| Formula | Space group | System | observed | Functional | Remark | Result |
|---|---|---|---|---|---|---|
| AsCsTe | I-4, #82 | (121) surface | - | r2SCAN+rVV10 | perhaps lowered by a distortion | E$_{surf}$ 0.20 J/m² |
| intermetallic CoNiPd$_2$ | I4/mmm, #139 | - | - | r2SCAN | - | magnetic moment per atom 0.88 μB per atom |
| CaGa5Si3 | P21/m | - | - | r2SCAN | - | magnetic moment per atom 0.00 μB per atom |
| intermetallic LaCo$_4$Al | Cmmm, #65 | - | - | r2SCAN | - | theoretical energy band gap 0.00 eV |
| lanthanum thorium chromium silicide LaTh$_3$Cr$_8$Si$_8$ | P4/mmm, #123 | (113) surface | - | PBEsol | - | E$_{vac}$ − E$_F$ 3.96 eV |
| magnesium cadmium zinc oxide MgCdZnO$_3$ | P3m1, #156 | - | - | r2SCAN | - | magnetic moment per atom 0.01 μB per atom |
| manganese molybdenum oxide MnMo$_2$O$_7$ | C2/c, #15 | - | - | r2SCAN | - | volume 15.9 Å³/atom |
| Cu2SiO3(SeO3) | P21/c | - | - | r2SCAN+rVV10 | - | formation energy from the elements -1.39 eV per atom |
| intermetallic CsBa$_2$Au$_2$Bi | P-3m1, #164 | - | - | r2SCAN+rVV10 | - | bulk elastic modulus 28 GPa |
| hafnium molybdenum nitride Hf$_3$MoN$_6$ | Pnma, #62 | - | - | r2SCAN | - | magnetic moment per atom 0.00 μB per atom |
| TiRuO4 | P2/c | - | - | r2SCAN | - | largest local moment 1.05 μ_B; μ$_{0M}$ 0.00 T; E(lowest non-FM order) − E(FM) -17 meV per magnetic atom |
| CsGe$_3$K$_2$LiSi | Pnma, #62 | - | - | r2SCAN | - | magnetic moment per atom 0.00 μB per atom |
| Ti4Mo | Fmmm | - | - | r2SCAN | - | theoretical density 5.62 g/cm^3; cohesive energy (E$_{coh}$) 4.84 eV per atom; DOS at E$_F$ 1.205 per eV per atom |
| Li2V(PO4)F2 | P21/m | - | - | r2SCAN+U | - | bulk elastic modulus 70 GPa |
| CsGe$_6$K$_6$NaSi$_2$ | Pa-3, #205 | - | - | HSEsol | - | volume 32.2 Å³/atom |
| YAlB2O6 | C2/c | - | - | r2SCAN | - | magnetic moment per atom 0.00 μB per atom |
| double perovskite Sr2ErRuO6 | - | - | - | r2SCAN | - | maximum hopping amplitude t$_{max}$ of the frontier d bands 0.115 eV; spread of the on-site energies of the frontier d orbitals 0.01 eV; frontier d-band width W 1.08 eV; effective lattice dimensionality set by the strong intersite hopping amplitudes 3 |
| copper indium tungsten oxide Cu$_6$In$_9$W$_5$O$_{20}$ | P-1, #2 | no spin | - | r2SCAN | - | theoretical density 8.18 g/cm^3; cohesive energy (E$_{coh}$) 5.04 eV per atom; DOS at E$_F$ 0.07 per eV per atom |
| Li2Mn2GeTe5 | Cmc21 | - | - | r2SCAN | - | largest local moment 4.33 μ_B; μ$_{0M}$ 0.00 T; E(lowest non-FM order) − E(FM) -58.4 meV per magnetic atom |
| intermetallic WFe | P6$_3$/mmc, #194 | - | - | r2SCAN | - | μ_0M (r2SCAN) 0.00 T |
| B$_4$Fe$_3$MnSi | P4$_2$mc, #105 | - | - | r2SCAN | - | largest local moment 2.13 μ_B; μ$_{0M}$ 1.10 T; magnitude of the spin polarization at the Fermi level 24 %; E(lowest non-FM order) − E(FM) 18.9 meV per magnetic atom |
| zinc scandium indium selenide ZnScInSe$_4$ | P2$_1$/c, #14 | - | - | r2SCAN+rVV10 | - | magnetic moment per atom 0.00 μB per atom |
| ordered Sn$_{0.5}$Ge$_{0.5}$O$_2$ | P2/c, #13 | - | - | r2SCAN+rVV10 | - | magnetic moment per atom 0.00 μB per atom |
| manganese aluminum fluoride MnAlF$_7$ | C2, #5 | reaction: cathode_Li | - | the RPA on a reaction (on r2SCAN's orbitals, with some energies from r2SCAN+U) | from its rivals and with the correction of another form of a product | RPA-calculated mean Li half-cell voltage on discharge to 1.5 V 3.55 V |
| PbNi2HfO6 | R3 | - | - | r2SCAN+U | - | shear modulus μ 75 GPa; Young's modulus E 196 GPa |
| sodium ruthenium oxide NaRuO$_3$ | R-3, #148 | - | - | HSE06 | - | volume 12.3 Å³/atom |
| bismuth nickel oxide | R3, #146 | start: r²SCAN | - | spin-polarised G0W0 from r2SCAN | - | lowest empty d level relative to the conduction band minimum (G0W0 on top of r²SCAN) 1.59 eV |
| strontium zinc cobalt oxide Sr$_2$ZnCoO$_4$ | P2$_1$/c, #14 | - | - | r2SCAN+U | - | largest local moment 2.42 μ_B; μ$_{0M}$ 0.00 T; E(lowest non-FM order) − E(FM) -48 meV per magnetic atom |
| intermetallic NbRu | R-3m, #166 | no spin | NbRu (P4/mmm): volume 15.88 Å³/atom (diffraction) | r2SCAN | - | volume 15.8 Å³/atom |
| Br$_6$Cs$_2$Sb | Fm-3m, #225 | (331) surface | - | r2SCAN | - | E$_{surf}$ 0.10 J/m² |
| calcium copper oxide Ca$_3$Cu$_8$O$_{11}$ | P2/m, #10 | temperature: 300 | - | PET-OMat, anharmonic (SCPH), on a structure that the potential relaxed and DFT didn't | - | lowest static phonon frequency in the supercell at 300 K (SCPH, machine-learned potential) 19 1/cm; lowest static phonon frequency among unit-cell-doubling modes at 300 K from SCPH using a machine-learning interatomic potential 19 1/cm; static frequency of the lowest Γ-point optical phonon, if polar, at 300 K from SCPH with a machine-learned potential 29 1/cm; anharmonicity measure σ including zero-point motion at 300 K from SCPH with a machine-learned potential 0.29; vibrational free energy F$_{vib}$ at T = 300 K (SCPH, ML potential) 13.9 meV atom⁻¹; temperature above which the structure is dynamically stable by SCPH with a machine-learning interatomic potential 0.0 K |
| ZnMnSn2N4 | I-4 | - | - | r2SCAN+rVV10 | - | largest local moment 3.88 μ_B; μ$_{0M}$ 0.00 T; E(lowest non-FM order) − E(FM) -17 meV per magnetic atom |